According to r²SCAN+SOC, RuSeTeTi6 (P-62c) has an electronic density of states near the Fermi level (within about 0.4 eV) of 0.865 states/eV per atom and an energy relative to the ordered P-6 structure of 18.70 meV atom⁻¹.
According to LAK, FeSc3Sn (Pm-3m) has an electronic density of states near the Fermi level (within about 0.2 eV) of 0.676 states/eV per atom.
According to PET-OMat-S (machine-learned potential), Mn7Sn (Fm-3m) has a compression modulus of 223 GPa.
According to DFT-r2SCAN, MnFe2PtCo2 (P4mm) (remark: doubtful: it relaxed to a cell whose proportions differ from the given one's by over 8%) has an electronic density of states near the Fermi level (within about 0.4 eV) of 0.420 states/eV per atom and a largest on-site spin moment of 3.803 μB.
At the DFT-PBEsol level, AlCo8Nb2Ta (R3m) (+1% [0001] uniaxial strain, lateral dimensions fixed) (remark: doubtful) shows a magnetic moment of 0.03 μ_B/atom.
According to DFT-PBEsol, Hg2MgTe5Zn2 (Imm2) has a mh* (harmonic average over directions) of 0.115 mₑ.
According to PET-OMat-S (machine-learned potential), SbSe3Sm4 (I4/mmm) ((001)-plane biaxial strain: -1%) has a volume per atom of 26.8 Å3/atom.
According to MACE-MPA-0 (machine-learned potential), Sn3Sb2Se6 (P-31m) has a formation enthalpy of -0.32 eV/atom.
According to DFT-r2SCAN, Ge3HfRu4 (Pmmm) has a formation enthalpy of -0.41 eV/atom.
According to DFT-PBEsol, Ac2BrIO8Y4 (I4/mmm) (fixed Ac2La4O8IBr cell) has a mh* (harmonic average over directions) of 1.399 mₑ.
According to evGW@r²SCAN, AlAsCsH (P3m1) ((0001)-plane biaxial strain: +1.6%) has a calculated energy band gap of 3.36 eV.
At the DFT-PBEsol level, Ag3Au4In3Sn2 (R3m) shows a volume per atom of 22.3 Å3/atom.
According to PET-OMat-S (machine-learned potential), Al4CeGa2Ir (P4/mmm) has a G_VRH of 52.72 GPa, a VRH Young's modulus of 132.1 GPa, a C11 of 158.8 GPa, a C12 of 50.40 GPa, a C13 of 60.25 GPa and a C33 of 140.7 GPa.
At the DFT-PBEsol level, BrLaO2Sn (I4mm) shows a compression modulus of 39 GPa.
At the MACE-MPA-0 (machine-learned potential) level, CaO4SnSr (Cmcm) shows a volume per atom of 14.8 Å3/atom.
According to PET-OMat-S (machine-learned potential), CFe2SnW (P4/mmm) has a compression modulus of 162 GPa.
According to DFT-HSE06, Ge2SiN4 (I-42d) (+2% uniaxial strain along [001]) has an average transverse strain of -0.710 %.
At the optB88-vdW level, NbWMoSe6 (Cm) (remark: doubtful: it includes the strain energy of another functional's geometry) shows a formation enthalpy of -0.68 eV/atom.
According to DFT-HSE06, MoNi3 (R-3m) has an electronic density of states near the Fermi level (within about 0.2 eV) of 0.540 states/eV per atom, a spin polarisation in the vicinity of the Fermi level of -17.49 % and a largest on-site spin moment of 1.098 μB.
At the DFT-PBEsol level, Mg2NY6 (Fm-3m) shows a compression modulus of 53 GPa.
According to DFT-HSE06, BrCaCsO6Sr (R3) (fixed CsSrCaO6I cell) has a calculated minimum direct band gap of 3.234 eV.
At the SOGGA level, As3Nb4Sb3Ta2 (Cm) shows an electronic density of states near the Fermi level (within about 0.4 eV) of 0.337 states/eV per atom.
According to HSE06+BSE, Bi2GaLaO6 (R3) has a reflectivity R(λ = 589 nm) of 19.02 % and a refractive index n (λ = 589 nm) of 2.547.
At the MACE-MPA-0 (machine-learned potential) level, Al2Ti (Cmmm) ([001], [010] shear strain component = +2.25%) shows a strain energy Es of 2.475 meV atom⁻¹ and a shearing stress of 2.237 GPa.
At the DFT-r2SCAN level, Rb3KCu2P2 (Pm) shows a calculated minimum direct band gap of 1.347 eV.
According to GAM, InGaZnO4 (R3m) (-1.5% biaxial strain in the (11-20) plane) has a volume per atom of 12.2 Å3/atom.
At the r²SCAN+D3(BJ) level, Hf2PtS6 (R-3) shows a C33 of 34.74 GPa, a C44 of 9.34 GPa and a Voigt-Reuss-Hill Poisson ratio ν_VRH of 0.271.
At the DFT-r2SCAN level, AlB5V4 (Amm2) (at p = 4.5 GPa) shows a lattice parameter along the a axis of 2.940 Å, a unit-cell edge length b of 2.999 Å, a c lattice constant of 21.12 Å, a D_calc of 5.078 g/cm3, a mean distance to the closest neighbouring atom of 2.020 Å and a smallest first-neighbour distance of vanadium of 2.154 Å.
At the DFT-r2SCAN level, L10 RhV shows a volume per atom of 13.4 Å3/atom. When it is measured, the volume is 13.58 Å³/atom (diffraction).
According to DFT-PBEsol, BaCaSeTe (Cm) has a CBM effective mass of 0.36 mₑ.
According to rMS-RPBEl, S4Te4Ti3V (P3m1) has an electronic density of states near the Fermi level (within about 0.4 eV) of 0.508 states/eV per atom, a spin polarisation in the vicinity of the Fermi level of 16.72 % and a largest on-site spin moment of 1.352 μB.
At the DFT-HSE06 level, Co2MnNi (I-4m2) shows an electronic density of states near the Fermi level (within about 0.2 eV) of 0.362 states/eV per atom, a spin polarisation in the vicinity of the Fermi level of -43.95 % and a largest on-site spin moment of 3.728 μB.